HSE06@PBE gives AlGaBN3 (space group P3m1) (at 3 GPa) a calculated E_gap of 4.7 eV.

PBEsol+D3(BJ) predicts that In4Ag2LiNaS8 (space group C2) (+4.5% biaxial strain in the (001) plane) has a calculated E_gap of 0.9 eV.

DFT (r2SCAN) gives ZnAs (space group Pbca) (+1.2% uniaxial strain along [010]) (remark: doubtful: the k-points may have missed a band edge, or a crossing of bands) a calculated E_gap of 0.7 eV. Experiment gives unstrained ZnAs (Pbca) a band gap of 0.9 eV (diffuse reflectance).

HSEsol predicts that Ti3WSe2Te6 (space group P3m1) (on the lattice of WMo3Se2Te6) has a calculated E_gap of 0.0 eV.

DFT (LDA) gives WNbTe4 (space group P-3m1) a calculated E_gap of 0.0 eV.

DFT-PBEsol predicts that YSc2InN4 (space group P2/m) has a calculated E_gap of 0.7 eV.

GLLB-SC gives TiZrHfPb3O9 (space group P3m1) (+1% biaxial strain in the (0001) plane) a calculated E_gap of 4.6 eV.

vdW-DF2 gives NbTaPdS6 (space group Cm) (+2.25% uniaxial strain along [010]) a calculated E_gap of 0.0 eV.

DFT-PBEsol predicts that Ti3WSi4 (space group Pmm2) (-1.5% uniaxial strain along [001]) has a calculated E_gap of 0.0 eV.

PBE0+D3(BJ) gives Nb2O5 (space group P2/m) a calculated E_gap of 3.8 eV. As measured, it has a band gap of 3.1 eV (monoclinic, powder, diffuse reflectance spectroscopy).

DFT-PBE predicts that RuScP (space group P-62m) (+2% biaxial strain in the (0001) plane) has a calculated E_gap of 0.0 eV.

DFT (LDA) predicts that W3Nb (space group Pm-3m) (on the lattice of NbZn3) has a calculated E_gap of 0.0 eV.